Task: estimate the PBEsol result for N at the O position (next to 3 In and 1 Zn) in indium gallium zinc oxide (InGaZnO$_{4}$) [R3m] (N doping level: 25%).
Answer: lattice constant a 3.302 Å, lattice constant c 26.41 Å, mean distance from the doped site to its 4 nearest neighbours 2.162 Å and change in volume per atom 1.378 %

Q: What does PBE give for a (001)-oriented surface of iron monoboride (FeB) [Cmcm] (d$_{slab}$ = 8.8 Å)?
A: The surface energy is 3.05 J/m2.

Q: What does LDA give for Mn3Fe3SbP2 [P-6]?
A: The computed band gap is 0.00 eV.

Q: What does PBE0@PBE give for barium hafnium sulfide (BaHfS$_{3}$) [P3m1]?
A: The computed band gap is 3.08 eV.

Q: What does r2SCAN give for the (110) surface of antifluorite Li2S [Fm-3m] (8.1 Å film)?
A: The ionization energy is 5.64 eV.

Q: What does HSE06@PBE give for the GeSi$_{2}$ (001) surface [C2/c] (H-terminated 16.2 Å slab)?
A: The computed band gap is 1.17 eV.

Q: What does PBEsol give for the (11-20) surface of NiFe [R-3m] (7.4 Å film)?
A: The density of states within about 0.2 eV of the Fermi level is 1.043 states/eV per atom, the spin polarisation near the Fermi level is -66.44 % and the largest spin moment on one atom is 2.911 μB.

Task: estimate the PBE result for Ga at the Cd position (site 3 of 3) in ordered Cd$_{0.75}$Zn$_{0.25}$S$_{0.5}$Se$_{0.5}$ [Pm] (sublattice concentration 1/12).
Answer: lattice constant a 7.292 Å, lattice constant b 4.195 Å, lattice constant c 7.287 Å and change in volume per atom -0.212 %

Q: What does PBE give for Yb substituting for Eu in EuTe [I4/mmm] (under -2% of biaxial strain in the (001) plane, 25% Yb) (remark: 4f moments left out)?
A: The net spin moment of the cell is 20.96 μB and the largest spin moment on one atom is 6.609 μB.

Task: estimate the PBEsol result for neutral H in an interstitial position in willemite-II trisilicon tetranitride [I$\bar{4}$3d] (N-rich environment, 28 atoms per supercell).
Answer: formation energy 2.94 eV

Q: What does PBE give for the ordered Mg$_{0.5}$Zn$_{0.5}$O (110) surface [P4/mmm] (d$_{slab}$ = 6.4 Å)?
A: The electron affinity is 3.46 eV.

Q: What does PET-OMat-S (machine-learned potential) give for Pb substituting for Sb in Cu2Sb [P4/nmm] (1 in 8)?
A: The substitution energy is 0.47 eV.

Task: estimate the PBE result for a neutral Ga monovacancy (site 1 of 2) in Sc$_{3}$Ga$_{2}$AlN$_{6}$ [Cm] (36 atoms/cell).
Answer: net spin moment of the cell 3 μB and largest spin moment on one atom 0.494 μB

Task: estimate the LDA result for Ge$_{2}$Si [Pmn2$_{1}$].
Answer: computed smallest direct gap 0.452 eV

Q: What does PBE give for the (100) surface of TiPdSi2 [Pmn21] (5.9 Å film) (remark: doubtful: it includes the strain energy of another functional's geometry)?
A: The surface energy is 1.13 J/m2.

Q: What does vdW-DF-C09 give for the (110) surface of zinc-blende GaAs [F-43m] (8.0 Å film)?
A: The electron affinity is 3.85 eV.
Experimentally, it has an electron affinity of 4.07 eV (single crystal, (110) face, photoelectric threshold minus gap).

Q: What does HSE06@PBE give for a freestanding sheet of 3R-molybdenum(IV) selenide (2L) (remark: doubtful)?
A: The ionization energy is 5.21 eV.

Task: estimate the r2SCAN result for neutral interstitial In in ordered In$_{0.5}$Al$_{0.5}$Sb [P3m1] (36 atoms/cell).
Answer: computed widest gap near the Fermi level 0.856 eV and computed gap between filled and empty levels 0.000 eV

Q: What does PBEsol give for SnSi$_{2}$S$_{5}$O [P1]?
A: The formation energy is -0.81 eV/atom.

Q: What does r2SCAN give for neutral interstitial N in delta′-niobium mononitride [P6$_{3}$/mmc] (36 atoms/cell)?
A: The density of states within about 0.4 eV of the Fermi level is 0.182 states/eV per atom.

Q: What does PBE give for the (110) surface of TiNiCu [I4mm] (6.6 Å film)?
A: The surface energy is 1.73 J/m2.

Task: estimate the PBEsol result for SbVTe$_{4}$ [Pmn2$_{1}$].
Answer: lattice constant a 3.577 Å, lattice constant b 6.297 Å, lattice constant c 14.19 Å, density 7.097 g/cm³, mean distance to the nearest neighbour 2.760 Å and shortest distance between two atoms 2.706 Å

Task: estimate the PBEsol result for Sc2GaAlO6 [R3].
Answer: lattice constant a 5.109 Å and lattice constant c 13.74 Å

Task: estimate the PBE result for ordered Mg$_{0.5}$Cd$_{0.5}$SnO$_{3}$ [Cm].
Answer: mean electron effective mass 0.23 m_e

Task: estimate the PET-OMAD-S+D3(BJ) (machine-learned potential) result for the (11-20) surface of Ga3Al2P5 [R3m] (7.7 Å film).
Answer: surface energy 1.22 J/m2

Q: What does LDA give for the ordered ZrSi$_{0.5}$Ge$_{0.5}$ (010) surface [P2$_{1}$/m] (d$_{slab}$ = 5.8 Å)?
A: The work function is 3.72 eV.

Q: What does PBEsol give for the monoclinic cupric fluoride (010) surface [P2$_{1}$/c] (d$_{slab}$ = 4.6 Å)?
A: The computed band gap is 0.00 eV.

Task: estimate the HSE06@PBE result for HfSnSi$_{2}$O$_{8}$ [I$\bar{4}$m2].
Answer: computed widest gap near the Fermi level 4.744 eV and computed gap between filled and empty levels 4.744 eV

Q: What does PET-OMat-S (machine-learned potential) give for the InGaAlP$_{3}$ (010) surface [Cm] (d$_{slab}$ = 3.9 Å)?
A: The surface energy is 0.58 J/m2.

Task: estimate the r2SCAN result for a neutral Te antisite on the Cd site in CdSn$_{2}$Te$_{3}$ [P$\bar{3}$m1] (24-site supercell, all Δμ = 0 relative to the elemental phases) (remark: doubtful).
Answer: formation energy 1.56 eV

Task: estimate the PET-OMAD-S (machine-learned potential) result for In4SbP3 [P-43m].
Answer: longitudinal speed of sound in a polycrystal 4.289 km/s, transverse speed of sound in a polycrystal 2.332 km/s and elastic Debye temperature 256.6 K

Q: What does PBE+D3(BJ) give for ordered GaTe$_{0.5}$Se$_{0.5}$ [R3m]?
A: The computed smallest direct gap is 0.282 eV.
As measured, GaTe0.5Se0.5 (alloy, monoclinic, C2/m) has a band gap of 1.8 eV (nanostructure, photoluminescence).